Relaxed structures from a DFT study of interstitial Au in Dy2O3 (Ia-3)

They can include metastable forms and reference structures, such as a clean host or a free molecule. Learned potentials proposed many of the starting structures, and made any amorphous part.

A periodic cell (AuDy64O96, charge +4, atomic moments summing to 0.9 μB), relaxed in r2SCAN:
161
Lattice="-10.5989 -10.5989 0 -10.5989 0 -10.5989 0 -10.5989 -10.5989" pbc="T T T"
O -14.818 -14.407 -19.874
O -12.289 -12.042 -19.912
O -17.27 -16.925 -19.726
Dy -13.597 -16.169 -18.594
Au -13.249 -13.249 -18.548
Dy -12.9 -10.328 -18.502
Dy -16.141 -13.295 -18.265
Dy -10.556 -7.911 -18.179
O -14.43 -11.867 -17.584
O -17.27 -14.906 -17.374
O -9.227 -9.572 -17.37
O -16.945 -19.695 -17.275
O -14.852 -17.393 -17.277
O -14.208 -14.456 -17.184
O -11.68 -12.09 -17.222
O -19.693 -17.275 -16.934
O -12.055 -9.181 -16.881
Dy -13.234 -18.237 -15.875
Dy -15.944 -15.967 -15.853
Dy -18.568 -13.605 -15.868
Dy -7.934 -8.295 -15.9
Dy -10.55 -10.55 -15.828
Dy -13.201 -12.889 -15.663
O -17.373 -17.259 -14.871
O -14.417 -9.246 -14.899
O -14.402 -19.82 -14.848
O -12.113 -14.534 -14.831
O -9.095 -11.96 -14.839
O -11.644 -17.391 -14.539
O -16.908 -14.42 -14.539
O -14.874 -12.085 -14.539
O -9.551 -9.095 -14.515
O -11.635 -6.791 -14.507
O -14.528 -16.94 -14.415
O -19.811 -14.851 -14.394
O -9.238 -14.862 -14.409
O -11.955 -11.646 -14.36
O -6.67 -9.537 -14.399
Dy -15.893 -18.561 -13.574
Dy -10.556 -13.263 -13.55
Dy -2.983 -10.589 -13.276
Dy -12.891 -5.331 -13.275
Dy -18.195 -15.889 -13.238
Dy -12.915 -15.909 -13.221
Dy -13.606 -10.567 -13.222
Dy -8.271 -10.588 -13.228
Dy -10.604 -18.535 -12.923
Dy -15.903 -13.253 -12.892
Dy -5.342 -13.234 -12.947
Dy -10.602 -7.954 -12.892
O -11.969 -20.156 -12.082
O -9.228 -16.96 -12.098
O -14.531 -14.851 -12.1
O -17.286 -11.646 -12.103
O -6.66 -11.635 -12.088
O -11.975 -9.544 -12.108
O -9.233 -6.311 -12.075
O -11.639 -14.411 -11.968
O -20.189 -12.077 -11.958
O -9.547 -12.086 -11.971
O -14.862 -9.107 -11.99
O -4.254 -9.106 -11.959
O -6.357 -6.795 -11.978
O -11.624 -3.813 -11.958
O -6.804 -14.537 -11.658
O -14.409 -11.967 -11.66
O -3.785 -11.963 -11.666
O -12.095 -17.276 -11.649
O -17.405 -14.518 -11.648
O -9.104 -9.212 -11.647
O -12.08 -6.652 -11.598
Dy -13.296 -3.009 -10.834
Dy -7.965 -18.202 -10.597
Dy -15.892 -15.892 -10.593
Dy -10.604 -15.893 -10.595
Dy -13.244 -13.583 -10.593
Dy -18.528 -12.892 -10.629
Dy -7.978 -12.918 -10.618
Dy -15.901 -10.608 -10.602
Dy -10.602 -10.602 -10.592
Dy -5.304 -10.587 -10.602
Dy -13.247 -8.325 -10.614
Dy -2.664 -8.26 -10.622
Dy -7.934 -7.616 -10.595
Dy -10.529 -5.332 -10.646
O -12.094 -11.967 -9.555
O -17.403 -9.222 -9.563
O -6.79 -9.23 -9.555
O -14.442 -6.717 -9.616
O -3.812 -6.666 -9.556
O -9.098 -14.531 -9.55
O -9.123 -3.91 -9.528
O -9.552 -17.401 -9.222
O -14.853 -14.399 -9.232
O -16.962 -12.093 -9.234
O -6.374 -12.11 -9.247
O -11.65 -9.102 -9.23
O -1.046 -9.104 -9.22
O -9.56 -6.779 -9.234
O -11.966 -14.852 -9.105
O -9.23 -11.642 -9.111
O -14.538 -9.559 -9.112
O -3.934 -9.522 -9.066
O -6.679 -6.342 -9.105
O -9.228 -0.992 -9.123
O -12.068 -4.031 -8.913
Dy -10.603 -13.246 -8.284
Dy -15.941 -7.987 -8.318
Dy -5.314 -7.916 -8.278
Dy -10.356 -2.603 -8.233
Dy -8.31 -15.912 -7.957
Dy -7.633 -10.575 -7.967
Dy -2.983 -5.289 -7.952
Dy -18.187 -10.585 -7.942
Dy -12.915 -10.609 -7.947
Dy -8.266 -5.324 -7.932
Dy -10.585 -7.982 -7.62
Dy -5.295 -2.652 -7.614
O -14.532 -11.645 -6.793
O -9.22 -9.556 -6.793
O -11.965 -6.376 -6.832
O -1.361 -6.339 -6.786
O -6.669 -4.256 -6.788
O -9.535 -14.404 -6.664
O -11.644 -12.098 -6.666
O -6.338 -9.119 -6.665
O -4.248 -6.796 -6.668
O -9.524 -3.788 -6.651
O -6.775 -11.988 -6.37
O -12.087 -9.233 -6.342
O -9.109 -6.668 -6.344
O -3.804 -3.931 -6.343
O -6.801 -1.367 -6.349
Dy -10.596 -15.889 -5.296
Dy -13.253 -12.914 -5.305
Dy -15.893 -10.604 -5.303
Dy -10.605 -10.605 -5.305
Dy -5.37 -10.566 -5.252
Dy -7.964 -8.282 -5.303
Dy -2.651 -7.573 -5.284
Dy -10.594 -5.311 -5.296
Dy -5.297 -5.296 -5.306
Dy -7.92 -2.98 -5.28
O -9.092 -11.979 -4.25
O -6.794 -6.686 -4.252
O -1.49 -3.931 -4.238
O -9.541 -9.104 -3.92
O -6.351 -3.813 -3.927
O -4.259 -1.487 -3.93
O -11.966 -11.646 -3.798
O -6.665 -9.587 -3.823
O -3.923 -6.354 -3.791
Dy -10.594 -13.244 -3.006
Dy -5.296 -7.945 -3.006
Dy -8.302 -10.608 -2.661
Dy -7.627 -5.31 -2.67
O -3.943 -4.252 -1.539
O -6.348 -6.803 -1.383
O -9.125 -9.238 -1.027
Dy -5.348 -5.348 -0.07
Dy -10.553 -10.53 -0.046

A periodic cell (AuDy64O96, charge +5), relaxed in r2SCAN:
161
Lattice="-10.5989 -10.5989 0 -10.5989 0 -10.5989 0 -10.5989 -10.5989" pbc="T T T"
O -12.309 -12.035 -19.91
O -14.611 -14.189 -19.761
O -17.255 -16.899 -19.728
Au -13.248 -13.249 -18.548
Dy -12.942 -10.309 -18.523
Dy -16.188 -13.274 -18.242
Dy -10.56 -7.923 -18.183
O -14.462 -11.887 -17.608
O -17.272 -14.914 -17.371
O -9.242 -9.598 -17.368
O -16.948 -19.684 -17.279
O -14.834 -17.386 -17.278
O -11.886 -12.308 -17.334
O -14.188 -14.463 -17.185
O -19.698 -17.289 -16.937
O -12.072 -9.225 -16.882
Dy -13.227 -18.243 -15.865
Dy -18.574 -13.614 -15.859
Dy -7.935 -8.303 -15.904
Dy -15.959 -15.989 -15.847
Dy -10.547 -10.537 -15.807
Dy -13.274 -12.942 -15.608
O -14.406 -19.818 -14.853
O -17.383 -17.27 -14.87
O -9.113 -11.963 -14.851
O -14.429 -9.241 -14.897
O -12.123 -14.55 -14.816
O -11.64 -17.39 -14.536
O -16.899 -14.429 -14.54
O -14.914 -12.072 -14.525
O -9.57 -9.113 -14.527
O -11.638 -6.798 -14.508
O -14.534 -16.946 -14.413
O -19.807 -14.86 -14.399
O -9.236 -14.856 -14.406
O -11.978 -11.663 -14.411
O -6.679 -9.542 -14.402
Dy -15.899 -18.569 -13.573
Dy -10.565 -13.27 -13.554
Dy -2.976 -10.578 -13.288
Dy -12.883 -5.338 -13.275
Dy -18.194 -15.893 -13.235
Dy -12.922 -15.919 -13.209
Dy -13.614 -10.56 -13.222
Dy -8.273 -10.598 -13.228
Dy -10.598 -18.527 -12.924
Dy -15.914 -13.254 -12.88
Dy -5.332 -13.228 -12.943
Dy -10.604 -7.963 -12.895
O -11.963 -20.151 -12.084
O -9.219 -16.955 -12.095
O -14.534 -14.848 -12.1
O -17.289 -11.638 -12.098
O -6.662 -11.641 -12.091
O -11.979 -9.55 -12.112
O -9.227 -6.328 -12.084
O -11.641 -14.414 -11.966
O -20.197 -12.068 -11.957
O -9.553 -12.09 -11.979
O -14.859 -9.1 -11.989
O -4.257 -9.107 -11.961
O -6.357 -6.796 -11.979
O -11.583 -3.826 -11.972
O -14.411 -11.962 -11.661
O -3.775 -11.947 -11.681
O -9.102 -9.219 -11.656
O -12.09 -17.279 -11.644
O -17.412 -14.518 -11.648
O -6.785 -14.534 -11.645
O -12.068 -6.657 -11.6
Dy -13.223 -2.956 -10.888
Dy -10.507 -5.351 -10.66
Dy -7.963 -18.194 -10.593
Dy -15.892 -15.893 -10.592
Dy -10.605 -15.893 -10.593
Dy -13.245 -13.581 -10.591
Dy -18.521 -12.883 -10.638
Dy -7.988 -12.922 -10.62
Dy -15.898 -10.599 -10.599
Dy -10.604 -10.606 -10.593
Dy -5.311 -10.588 -10.61
Dy -13.243 -8.318 -10.615
Dy -2.671 -8.254 -10.632
Dy -7.928 -7.625 -10.6
O -12.095 -11.965 -9.554
O -17.397 -9.208 -9.56
O -6.791 -9.236 -9.556
O -14.425 -6.673 -9.615
O -3.815 -6.667 -9.556
O -9.098 -14.534 -9.548
O -9.111 -3.92 -9.534
O -6.381 -12.123 -9.251
O -9.549 -17.412 -9.218
O -14.853 -14.402 -9.233
O -16.961 -12.086 -9.236
O -11.649 -9.098 -9.235
O -1.064 -9.111 -9.219
O -9.552 -6.786 -9.235
O -11.965 -14.853 -9.102
O -9.231 -11.642 -9.115
O -14.535 -9.536 -9.111
O -3.951 -9.517 -9.074
O -6.679 -6.345 -9.107
O -9.225 -0.984 -9.126
O -12.035 -4.012 -8.888
Dy -10.606 -13.245 -8.281
Dy -15.937 -7.976 -8.314
Dy -5.32 -7.91 -8.275
Dy -10.309 -2.624 -8.255
Dy -8.317 -15.914 -7.954
Dy -7.644 -10.566 -7.97
Dy -13.555 -5.59 -7.974
Dy -2.982 -5.292 -7.952
Dy -18.18 -10.583 -7.944
Dy -12.916 -10.606 -7.946
Dy -8.254 -5.333 -7.928
Dy -10.577 -7.989 -7.623
Dy -5.292 -2.653 -7.617
O -14.532 -11.644 -6.796
O -9.218 -9.553 -6.791
O -11.947 -6.382 -6.824
O -1.363 -6.362 -6.787
O -6.667 -4.257 -6.783
O -9.536 -14.411 -6.662
O -11.643 -12.096 -6.665
O -6.346 -9.113 -6.663
O -4.249 -6.8 -6.663
O -9.516 -3.775 -6.647
O -6.786 -11.978 -6.364
O -6.8 -1.364 -6.35
O -12.083 -9.232 -6.342
O -9.107 -6.662 -6.341
O -3.803 -3.933 -6.344
Dy -13.252 -12.916 -5.307
Dy -15.892 -10.605 -5.305
Dy -10.604 -10.605 -5.306
Dy -7.97 -8.273 -5.298
Dy -2.655 -7.581 -5.283
Dy -10.587 -5.311 -5.288
Dy -5.293 -5.293 -5.305
Dy 0 -5.3 -5.299
Dy -7.91 -2.976 -5.278
Dy -5.391 -10.547 -5.238
O -9.085 -11.98 -4.25
O -6.796 -6.68 -4.242
O -1.487 -3.936 -4.237
O -9.541 -9.102 -3.919
O -6.345 -3.808 -3.919
O -4.256 -1.485 -3.932
O -11.962 -11.649 -3.798
O -6.671 -9.571 -3.814
O -3.919 -6.349 -3.785
Dy -10.583 -13.243 -3.018
Dy -5.294 -7.936 -3.003
Dy -8.303 -10.604 -2.663
Dy -7.625 -5.3 -2.67
O -3.92 -4.235 -1.487
O -6.327 -6.785 -1.371
O -9.114 -9.227 -1.028
Dy -10.538 -10.508 -0.052
Dy -5.351 -5.361 -0.092

A periodic cell (AuDy32O48, charge +3), relaxed in r2SCAN with forces of up to 0.16 eV/Å left:
81
Lattice="0 0 -10.5989 0 10.5989 0 10.5989 0 0" pbc="T T T"
Dy 5.37 -0.001 -10.561
Dy 2.658 2.946 -10.562
Dy 5.346 5.219 -10.56
Dy 7.968 7.568 -10.553
Dy 10.596 10.593 -10.564
Dy 2.662 8.22 -10.4
O 3.832 1.325 -9.582
O 9.118 9.198 -9.556
O 6.813 3.877 -9.541
O 1.507 6.625 -9.521
O 9.572 1.459 -9.234
O 1.052 3.778 -9.228
O 6.351 6.743 -9.222
O 4.294 9.09 -9.248
O 6.674 0.984 -9.137
O 3.944 4.2 -9.083
O 9.238 6.305 -9.103
O 1.385 9.503 -9.082
Dy 5.321 2.611 -8.283
Dy 10.574 7.912 -8.277
Dy 3.007 0.009 -7.954
Dy 2.32 5.234 -7.953
Dy 8.301 10.572 -7.955
Dy 7.622 5.267 -7.949
Dy 0.005 2.63 -7.617
Dy 5.346 7.927 -7.628
O 1.382 1.04 -6.821
O 9.25 4.259 -6.766
O 3.939 6.335 -6.822
O 6.684 9.534 -6.804
O 4.272 1.464 -6.677
O 6.356 3.779 -6.669
O 1.031 6.749 -6.66
O 9.572 9.098 -6.681
O 9.111 1.363 -6.363
O 6.806 6.643 -6.351
O 3.814 9.212 -6.384
O 1.495 3.917 -6.322
Dy 2.662 7.612 -5.504
Dy 10.578 0.024 -5.34
Dy 2.67 2.296 -5.342
Dy 7.957 2.961 -5.295
Dy 5.329 5.249 -5.34
Dy 10.557 5.244 -5.34
Dy 7.953 8.273 -5.35
Dy 5.314 10.572 -5.309
O 6.801 1.345 -4.266
O 3.843 3.88 -4.278
O 9.13 6.658 -4.248
O 1.494 9.253 -4.242
O 1.048 1.523 -3.951
O 9.572 3.788 -3.931
O 4.212 6.783 -3.93
O 6.375 9.053 -3.942
O 9.193 9.591 -3.85
O 3.942 1.032 -3.791
O 6.684 4.25 -3.816
O 1.484 6.556 -3.604
Dy 5.353 2.61 -3.007
Dy 10.38 8.001 -2.976
Dy 7.605 0 -2.66
Dy 2.27 0.185 -2.693
Au 2.659 7.917 -2.654
Dy 3.055 5.058 -2.611
Dy 8.317 5.242 -2.646
Dy 10.569 2.63 -2.3
Dy 5.54 7.836 -2.329
O 3.833 9.279 -1.708
O 9.239 0.989 -1.489
O 1.383 4.206 -1.513
O 6.729 6.248 -1.453
O 6.354 1.457 -1.374
O 4.279 3.721 -1.355
O 9.544 6.788 -1.363
O 1.114 9.047 -1.372
O 3.833 6.587 -1.06
O 6.791 9.182 -1.059
O 1.483 1.362 -1.026
O 9.12 3.894 -1.04
Dy 7.97 2.278 -0.006
Dy 0.008 5.269 -0.001

A periodic cell (AuDy32O48, charge +1), relaxed in r2SCAN with forces of up to 0.12 eV/Å left:
81
Lattice="0 0 -10.5989 0 10.5989 0 10.5989 0 0" pbc="T T T"
Dy 0.004 5.317 -10.592
Dy 7.931 7.624 -10.586
Dy 0.009 10.567 -10.592
Dy 5.262 10.575 -10.593
Dy 7.972 2.216 -10.368
O 3.782 1.364 -9.558
O 1.487 6.66 -9.571
O 6.804 3.889 -9.529
O 9.091 9.221 -9.546
O 6.325 6.765 -9.256
O 9.595 1.435 -9.161
O 1.021 3.803 -9.236
O 4.244 9.092 -9.245
O 6.649 1.01 -9.052
O 3.928 4.253 -9.14
O 9.214 6.344 -9.11
O 1.371 9.523 -9.111
Dy 5.26 2.646 -8.28
Dy 10.594 7.939 -8.295
Dy 2.312 5.295 -7.974
Dy 7.59 5.301 -7.956
Dy 2.969 10.583 -7.966
Dy 8.292 10.553 -7.908
Dy 10.596 2.653 -7.6
Dy 5.282 7.929 -7.639
O 1.347 1.031 -6.809
O 9.208 4.248 -6.809
O 3.919 6.334 -6.813
O 6.648 9.529 -6.81
O 4.221 1.486 -6.682
O 6.321 3.802 -6.677
O 1.054 6.791 -6.697
O 9.546 9.093 -6.671
O 1.486 3.929 -6.374
O 6.778 6.67 -6.35
O 3.786 9.208 -6.379
O 9.082 1.37 -6.33
Dy 2.583 2.286 -5.351
Dy 10.578 0.001 -5.302
Dy 7.93 2.995 -5.341
Dy 0.01 5.311 -5.335
Dy 5.263 5.312 -5.331
Dy 2.639 7.609 -5.322
Dy 7.924 8.303 -5.322
Dy 5.266 10.569 -5.337
O 6.715 1.368 -4.289
O 3.732 3.926 -4.295
O 9.143 6.742 -4.322
O 1.488 9.233 -4.273
O 3.836 0.983 -3.87
O 1.007 1.496 -3.934
O 9.566 3.864 -3.941
O 4.233 6.795 -3.943
O 6.329 9.097 -3.935
O 6.631 4.291 -3.843
O 1.356 6.358 -3.82
O 9.208 9.572 -3.808
Dy 5.047 2.606 -3.091
Dy 0.027 7.996 -3.019
Dy 2.955 5.316 -2.659
Dy 8.357 5.533 -2.703
Dy 2.276 10.583 -2.651
Dy 7.583 10.564 -2.66
Dy 0.016 2.646 -2.311
Au 7.565 3.018 -2.283
Dy 5.275 7.949 -2.321
O 1.353 4.258 -1.5
O 6.689 6.377 -1.529
O 3.91 9.556 -1.504
O 9.214 1.015 -1.44
O 6.288 1.463 -1.363
O 4.203 3.78 -1.421
O 9.568 6.852 -1.378
O 1.05 9.094 -1.375
O 1.481 1.371 -1.055
O 3.813 6.649 -1.054
O 9.118 3.945 -1.019
O 6.774 9.228 -1.046
Dy 5.331 5.247 -0.056
Dy 2.627 2.987 0
Dy 2.65 8.267 -0.009

A periodic cell (AuDy32O48, charge +2, atomic moments summing to 0.9 μB), relaxed in r2SCAN with forces of up to 0.18 eV/Å left:
81
Lattice="0 0 -10.5989 0 10.5989 0 10.5989 0 0" pbc="T T T"
Dy 8.029 2.051 -10.594
Dy 4.72 5.542 -10.504
O 3.831 1.343 -9.563
O 1.607 6.639 -9.59
O 9.152 9.228 -9.567
O 6.347 6.666 -9.308
O 4.293 9.032 -9.272
O 9.635 1.41 -9.22
O 7.255 3.668 -9.244
O 1.05 3.796 -9.25
O 6.694 0.954 -9.123
O 9.283 6.367 -9.102
O 1.408 9.547 -9.117
O 3.932 4.181 -9.042
Dy 5.354 2.584 -8.267
Dy 0.054 7.951 -8.284
Dy 3.024 10.582 -7.958
Dy 2.303 5.265 -7.905
Dy 8.335 10.57 -7.931
Dy 7.73 5.334 -7.801
Dy 0.019 2.622 -7.617
Dy 5.317 7.959 -7.601
O 1.415 1.032 -6.818
O 9.283 4.241 -6.756
O 3.953 6.337 -6.843
O 6.7 9.55 -6.804
O 4.3 1.482 -6.696
O 6.375 3.8 -6.665
O 1.079 6.773 -6.694
O 9.595 9.088 -6.693
O 9.129 1.361 -6.351
O 3.859 9.209 -6.375
O 1.522 3.898 -6.343
O 6.803 6.694 -6.331
Dy 5.33 0.01 -5.304
Dy 2.692 2.29 -5.318
Dy 7.967 2.96 -5.307
Dy 0.063 5.282 -5.318
Dy 5.307 5.286 -5.322
Dy 2.678 7.616 -5.33
Dy 7.975 8.317 -5.321
Dy 0.036 10.592 -5.326
O 3.832 3.911 -4.266
O 9.152 6.687 -4.341
O 1.531 9.229 -4.291
O 6.8 1.387 -4.248
O 1.071 1.499 -3.952
O 4.264 6.786 -3.971
O 9.585 3.803 -3.932
O 6.36 9.107 -3.945
O 3.968 1.066 -3.809
O 6.703 4.267 -3.825
O 1.382 6.357 -3.844
O 9.249 9.558 -3.836
Dy 5.331 2.68 -2.96
Dy 0.032 7.97 -3.031
Dy 8.369 5.326 -2.84
Dy 2.345 0.001 -2.701
Dy 2.947 5.277 -2.745
Dy 7.623 10.587 -2.696
Dy 0.038 2.601 -2.362
Dy 5.284 7.981 -2.379
O 6.673 6.34 -1.556
O 9.281 0.994 -1.529
O 1.345 4.228 -1.523
O 3.949 9.562 -1.54
O 6.361 1.468 -1.379
O 9.554 6.798 -1.408
O 1.05 9.116 -1.417
O 4.226 3.901 -1.312
O 3.636 6.772 -1.211
O 1.531 1.353 -1.082
O 9.065 3.892 -1.055
O 6.81 9.213 -1.087
Au 7.292 4.918 -0.201
Dy 2.633 2.926 -0.003
Dy 0.081 5.33 -0.008
Dy 8.033 7.71 -0.03
Dy 2.615 8.364 -0.044
Dy 0.063 10.579 -0.017
Dy 5.3 10.571 -0.028

A periodic cell (AuDy32O48, charge +5), relaxed in HSE06 with forces of up to 0.10 eV/Å left:
81
Lattice="0 0 -10.5989 0 10.5989 0 10.5989 0 0" pbc="T T T"
O 3.803 1.385 -9.563
O 6.765 3.937 -9.62
O 1.49 6.67 -9.526
O 4.196 9.076 -9.264
O 8.858 9.146 -9.285
O 9.525 1.49 -9.227
O 1.05 3.788 -9.224
O 6.635 1.102 -9.077
O 3.932 4.307 -9.128
O 6.614 7.04 -9.148
O 1.361 9.621 -9.134
O 9.148 6.612 -8.856
Dy 5.234 2.673 -8.299
Dy 0.289 7.982 -8.236
Dy 2.989 0.049 -7.966
Dy 7.66 5.012 -7.982
Dy 8.237 0.285 -7.915
Dy 2.311 5.248 -7.931
Au 7.949 7.948 -7.948
Dy 5.01 7.915 -7.662
Dy 0.065 2.623 -7.599
O 6.749 9.284 -7.039
O 1.366 0.99 -6.77
O 9.262 4.194 -6.821
O 3.938 6.275 -6.762
O 4.249 1.51 -6.674
O 6.373 3.807 -6.67
O 9.284 8.856 -6.748
O 1.103 6.819 -6.633
O 7.039 6.75 -6.612
O 3.809 9.226 -6.371
O 9.133 1.36 -6.277
O 1.496 3.912 -6.334
Dy 2.64 2.305 -5.296
Dy 5.248 5.207 -5.253
Dy 0.011 5.285 -5.287
Dy 5.208 0.046 -5.247
Dy 0.045 0.052 -5.208
Dy 7.968 2.988 -5.247
Dy 2.674 7.601 -5.233
Dy 7.915 8.236 -5.009
O 6.77 1.366 -4.308
O 3.813 3.92 -4.267
O 9.077 6.633 -4.194
O 1.509 9.224 -4.248
O 1.031 1.484 -3.92
O 9.564 3.803 -3.913
O 4.308 6.769 -3.933
O 6.276 9.134 -3.938
O 3.921 1.03 -3.812
O 6.673 4.249 -3.789
O 1.385 6.334 -3.803
O 9.227 9.525 -3.808
Dy 5.297 2.639 -2.991
Dy 0.049 7.93 -2.988
Dy 7.6 0.065 -2.674
Dy 2.99 5.296 -2.659
Dy 2.307 0.001 -2.639
Dy 8.297 5.232 -2.623
Dy 0.001 2.658 -2.307
Dy 5.249 7.967 -2.311
O 9.224 1.048 -1.509
O 1.377 4.267 -1.485
O 6.67 6.372 -1.49
O 3.913 9.562 -1.495
O 6.333 1.494 -1.385
O 4.268 3.813 -1.378
O 9.621 6.762 -1.36
O 0.991 9.127 -1.365
O 6.82 9.263 -1.103
O 1.485 1.377 -1.031
O 9.128 3.931 -0.99
O 3.79 6.671 -1.05
Dy 7.982 7.66 -0.288
Dy 7.928 2.309 -0.051
Dy 5.255 5.245 -0.089
Dy 0.089 5.252 -0.052
Dy 2.625 8.296 -0.065
Dy 5.287 0.012 -0.011
Dy 0.052 0.089 -0.045
Dy 2.659 2.991 -0.003

A periodic cell (AuDy32O48, charge +4, net moment 1 μB), relaxed in HSE06 with forces of up to 0.10 eV/Å left:
81
Lattice="0 0 -10.5989 0 10.5989 0 10.5989 0 0" pbc="T T T"
Dy 2.649 2.99 -10.596
O 3.799 1.375 -9.564
O 6.749 3.893 -9.622
O 1.479 6.683 -9.522
O 6.405 6.818 -9.266
O 4.203 9.083 -9.256
O 8.883 9.142 -9.292
O 9.542 1.493 -9.222
O 1.039 3.808 -9.224
O 6.649 1.076 -9.068
O 3.921 4.285 -9.126
O 1.361 9.609 -9.129
O 9.12 6.591 -8.892
Dy 5.237 2.653 -8.303
Dy 0.238 8 -8.217
Dy 2.988 0.035 -7.962
Dy 7.62 5.037 -8.004
Dy 8.278 0.26 -7.893
Dy 2.311 5.262 -7.935
Au 7.949 7.948 -7.949
Dy 5.06 7.896 -7.68
Dy 0.062 2.644 -7.594
O 6.778 9.305 -7.005
O 1.377 1.012 -6.771
O 9.248 4.221 -6.829
O 3.938 6.287 -6.768
O 4.259 1.489 -6.673
O 6.355 3.804 -6.675
O 1.095 6.812 -6.641
O 7.014 6.754 -6.605
O 9.492 9.078 -6.631
O 3.819 9.213 -6.375
O 9.148 1.403 -6.275
O 1.5 3.922 -6.333
Dy 5.235 0.025 -5.263
Dy 2.649 2.306 -5.301
Dy 7.965 2.999 -5.26
Dy 5.264 5.234 -5.263
Dy 0.004 5.297 -5.298
Dy 0.038 0.034 -5.231
Dy 2.663 7.604 -5.245
Dy 7.985 8.286 -5.068
O 6.785 1.359 -4.306
O 3.828 3.925 -4.279
O 9.085 6.651 -4.211
O 1.518 9.228 -4.235
O 1.055 1.502 -3.91
O 9.565 3.807 -3.918
O 4.291 6.775 -3.94
O 6.317 9.118 -3.949
O 3.937 1.019 -3.82
O 6.674 4.249 -3.797
O 1.377 6.332 -3.803
O 9.243 9.542 -3.756
Dy 5.302 2.638 -2.994
Dy 0.047 7.932 -2.972
Dy 7.598 0.05 -2.659
Dy 2.988 5.293 -2.663
Dy 2.311 0.004 -2.636
Dy 8.299 5.247 -2.639
Dy 10.595 2.659 -2.304
Dy 5.251 7.964 -2.326
O 9.223 1.048 -1.501
O 1.361 4.278 -1.478
O 6.655 6.354 -1.542
O 3.921 9.564 -1.495
O 6.332 1.49 -1.38
O 4.243 3.795 -1.388
O 1.007 9.12 -1.358
O 9.581 6.778 -1.349
O 3.781 6.668 -1.063
O 6.812 9.245 -1.087
O 1.471 1.372 -1.02
O 9.113 3.938 -0.992
Dy 7.912 7.61 -0.23
Dy 5.261 5.263 -0.067
Dy 2.635 8.292 -0.053
Dy 5.294 0 -0.001
Dy 0.034 0.063 -0.036
Dy 7.933 2.297 -0.039
Dy 0.063 5.273 -0.035

A periodic cell (AuDy32O48, charge +3), relaxed in HSE06:
81
Lattice="0 0 -10.5989 0 10.5989 0 10.5989 0 0" pbc="T T T"
Dy 2.669 3.006 -10.592
Dy 5.302 10.591 -10.597
O 9.206 9.34 -9.665
O 3.812 1.379 -9.56
O 1.489 6.682 -9.562
O 6.798 3.962 -9.541
O 9.563 1.581 -9.268
O 1.048 3.799 -9.219
O 4.25 9.055 -9.226
O 1.444 9.635 -9.166
O 6.668 1.075 -9.097
O 3.95 4.312 -9.095
O 6.579 6.99 -9.095
O 9.137 6.604 -8.894
Dy 5.266 2.652 -8.301
Dy 0.238 8.037 -8.329
Dy 8.336 0.182 -8.068
Dy 3.016 0.024 -7.957
Dy 2.283 5.273 -7.94
Au 7.949 7.948 -7.948
Dy 7.562 5.116 -7.829
Dy 0.033 2.644 -7.596
Dy 5.061 7.859 -7.567
O 6.761 9.293 -7.003
O 1.349 0.985 -6.803
O 9.229 4.222 -6.8
O 9.319 8.906 -6.801
O 4.251 1.498 -6.677
O 3.855 6.261 -6.731
O 1.049 6.841 -6.671
O 6.334 3.716 -6.629
O 9.099 1.335 -6.355
O 1.486 3.918 -6.337
O 3.81 9.214 -6.335
O 6.69 6.556 -6.232
Dy 5.264 0.032 -5.282
Dy 10.595 0.013 -5.26
Dy 2.629 2.291 -5.305
Dy 10.595 5.305 -5.3
Dy 7.958 2.952 -5.249
Dy 5.234 5.21 -5.238
Dy 2.632 7.587 -5.242
Dy 7.861 8.174 -5.095
O 6.78 1.35 -4.273
O 1.471 9.221 -4.279
O 3.735 3.87 -4.18
O 9.094 6.639 -4.203
O 1 1.465 -3.962
O 9.562 3.805 -3.932
O 4.252 6.769 -3.9
O 6.29 9.123 -3.938
O 3.934 0.997 -3.85
O 6.657 4.205 -3.756
O 1.367 6.329 -3.796
O 9.2 9.509 -3.827
Dy 5.277 2.622 -2.972
Dy 0.026 7.94 -2.991
Dy 7.615 0.042 -2.661
Dy 2.314 10.591 -2.674
Dy 2.985 5.304 -2.624
Dy 8.282 5.255 -2.638
Dy 0.022 2.676 -2.326
Dy 5.272 7.956 -2.308
O 9.24 1.092 -1.542
O 6.697 6.387 -1.471
O 3.932 9.567 -1.503
O 6.335 1.492 -1.366
O 1.364 4.3 -1.449
O 9.608 6.773 -1.36
O 1.046 9.127 -1.398
O 4.298 3.831 -1.336
O 1.563 1.426 -1.118
O 6.803 9.257 -1.095
O 9.117 3.948 -1.025
O 3.827 6.675 -1.02
Dy 8.036 7.722 -0.203
Dy 0.065 0.087 -0.06
Dy 2.666 8.309 -0.056
Dy 7.939 2.346 -0.049
Dy 0.035 5.265 -0.016
Dy 5.302 5.284 -0.04
